| Formula | Symmetry | Case | Method | Remark | Result | observed |
|---|---|---|---|---|---|---|
| hexagonal SnCuHf | P6<sub>3</sub>mc | - | r²SCAN | doubtful: the k-mesh, or the interpolation on it, may be too coarse | electronic DOS in a window of about ±0.2 eV centered on the Fermi energy 0.354 states/eV per atom | - |
| monoclinic Rb<sub>2</sub>TeBr<sub>2</sub>Cl<sub>2</sub>I<sub>2</sub> | C2/m | -4.5% uniaxial strain along [010], other dimensions held | evGW0@r²SCAN | - | calculated energy band gap 3.30 eV | - |
| orthorhombic Ir<sub>3</sub>Mo | Cmcm | on the lattice of MnIr3 | r²SCAN | - | electronic DOS in a window of about ±0.4 eV centered on the Fermi energy 0.562 states/eV per atom | - |
| C4H12Cl2CoN20 | P4nc | at 16 GPa | DD-RSH-CAM | - | maximum spin magnetic moment on a single atom 0.912 μ_B | - |
| monoclinic Ni<sub>3</sub>Fe<sub>4</sub>Co | C2 | - | PBEsol | - | enthalpy of formation 0.01 eV/atom | - |
| ZrPt7 | I4/mmm | - | EAM (force field) | - | VRH shear modulus G 27.84 GPa; VRH-averaged elastic modulus E 79.68 GPa; elastic modulus C<sub>11</sub> 220.0 GPa; elastic modulus C<sub>12</sub> 185.5 GPa; elastic modulus C<sub>13</sub> 177.7 GPa; elastic modulus C<sub>33</sub> 214.3 GPa | - |
| monoclinic Sn<sub>5</sub>Ga<sub>2</sub>Ti<sub>4</sub>Ge | Cm | - | AM05 | - | electronic DOS in a window of about ±0.4 eV centered on the Fermi energy 0.442 states/eV per atom | - |
| rhombohedral CrCl3 | R-3 | - | HSEsol | - | total magnetic moment per atom 0.75 μB/atom | saturation moment per atom = 0.75 μB (rhombohedral low-temperature phase, in a saturating field, 2 K, magnetization) |
| monoclinic SnCu<sub>2</sub>SeS<sub>2</sub> | Cc | - | r²SCAN | - | enthalpy of formation -0.40 eV/atom | - |
| Zn2Cd3SSe4 | Imm2 | - | PBEsol | - | aggregate shear-wave velocity V<sub>S</sub> 1.929 km/s; Debye temperature derived from elastic moduli 220.5 K | - |
| monoclinic C<sub>6</sub>H<sub>10</sub>Te<sub>6</sub> | C2 | at 6 GPa | TASK | - | electronic DOS in a window of about ±0.4 eV centered on the Fermi energy 0.123 states/eV per atom | - |
| orthorhombic AlAu<sub>3</sub> | Immm | - | mTASK | - | electronic DOS in a window of about ±0.2 eV centered on the Fermi energy 0.216 states/eV per atom; avg. Fermi velocity v<sub>F</sub> 10.46 10⁵ m/s | - |
| cubic Al<sub>6</sub>Ba<sub>4</sub>O<sub>12</sub>Se | I-43m | - | mBJ | - | conduction-band effective mass 0.50 m_0 | - |
| rhombohedral Ni<sub>2</sub>CuSn<sub>3</sub> | R-3c | on the lattice of Sn3CuAg2 | MS2 | - | electronic DOS in a window of about ±0.4 eV centered on the Fermi energy 0.617 states/eV per atom | - |
| trigonal NbTaZnSr<sub>3</sub>O<sub>9</sub> | P3m1 | - | HSE06 | - | volume per atom 13.0 Å³ per atom | - |
| delafossite AgAlO2 | R-3m | +1.5% uniaxial strain along [11-20] | PBEsol | doubtful | hole effective mass (harmonic mean over directions) 1.115 m_0 | - |
| LiLuNiGe | F-43m | on the lattice of LiLuNiSi | EV93 | - | conduction-band effective mass 0.57 m_0 | - |
| monoclinic SnPt<sub>4</sub>Zr<sub>4</sub>GeSi<sub>2</sub> | Pm | -1.2% uniaxial strain along [001] | PET-OMAD-S (machine-learned potential) | - | volume per atom 19.4 Å³ per atom | - |
| hexagonal SnZnTa<sub>4</sub>C<sub>2</sub> | P-6m2 | - | PET-OMAD-S (machine-learned potential) | - | enthalpy of formation -0.43 eV/atom | - |
| trigonal BiSn<sub>2</sub>Ag<sub>6</sub>Au<sub>3</sub> | P3m1 | on the lattice of Ni3Ag6Sn2Bi | r²SCAN | - | electronic DOS in a window of about ±0.4 eV centered on the Fermi energy 0.277 states/eV per atom | - |
| Sr2Cu3O5 | Cmmm | -1% biaxial strain in the (010) plane | HSE06 | - | calculated energy band gap 0.00 eV | - |
| tetragonal SnMg<sub>2</sub>SiN<sub>4</sub> | I-4 | +1% uniaxial strain along [001] | PBEsol | - | strain-induced change in total energy 0.303 meV per atom; uniaxial stress (+ tensile, − compressive) 0.853 GPa | - |
| trigonal Ni<sub>2</sub>PtFe<sub>3</sub> | P3m1 | on the lattice of Ru3PtNi2 | PBEsol | - | total magnetic moment per atom 1.61 μB/atom | - |
| BaAl2In2O7 | P63/m | at 4.5 GPa | r²SCAN | - | VRH shear modulus G 65.08 GPa; VRH-averaged elastic modulus E 171.8 GPa; elastic modulus C<sub>11</sub> 241.2 GPa; elastic modulus C<sub>12</sub> 125.3 GPa; elastic modulus C<sub>13</sub> 103.9 GPa | - |
| BaAg2MnS4 | I222 | - | WC | - | electronic DOS in a window of about ±0.2 eV centered on the Fermi energy 0.365 states/eV per atom; spin polarization near the Fermi level 86.95 %; maximum spin magnetic moment on a single atom 2.778 μ_B | - |
| 1T-vanadium disulfide | - | -1.5% biaxial strain in the (10-10) plane | rev-vdW-DF2 | - | electronic DOS in a window of about ±0.2 eV centered on the Fermi energy 0.707 states/eV per atom; avg. Fermi velocity v<sub>F</sub> 3.286 10⁵ m/s; strain-induced change in total energy 3.372 meV per atom; average of the two in-plane principal stresses (tension taken as positive) -2.073 GPa | - |
| Sr4Zn | I4/mmm | +2.4% biaxial strain in the (100) plane | r²SCAN | - | length of lattice vector c 27.96 Å; density 2.963 g/cm³; average nearest-neighbor distance ⟨d<sub>NN</sub>⟩ 3.674 Å; d<sub>min</sub>(Zn–first shell) 3.439 Å; longest center-to-vertex distance in the Zn coordination polyhedron 3.439 Å; ε<sub>⊥</sub> (normal to the (100) plane) -0.438 % | - |
| cubic CoIrScGe | F-43m | on the lattice of ScIrCoSn | PBEsol | - | K<sub>0</sub> 110 GPa | - |
| orthorhombic Pb<sub>2</sub>CdMgO<sub>4</sub> | Pmm2 | on the lattice of MgCdSn2O4 | r²SCAN+rVV10 | doubtful | conduction-band effective mass 0.47 m_0 | - |
| rhombohedral ordered NbGa<sub>0.5</sub>Al<sub>1.5</sub> | R-3m | - | HSE03 | - | elastic modulus C<sub>44</sub> 92.19 GPa; Poisson's ratio (Hill) 0.244; polycrystalline longitudinal sound velocity 6.772 km/s; aggregate shear-wave velocity V<sub>S</sub> 3.943 km/s; Debye temperature derived from elastic moduli 521.4 K | - |
| rhombohedral CuGePS | R3m | +4.5% shear strain between [0001] and [1-100] | PBEsol | - | electronic DOS in a window of about ±0.2 eV centered on the Fermi energy 0.089 states/eV per atom; strain-induced change in total energy 4.528 meV per atom; shearing stress 1.734 GPa | - |
| monoclinic AlBa<sub>2</sub>GeP | P2<sub>1</sub>/m | - | PBEsol | - | enthalpy of formation -0.71 eV/atom | - |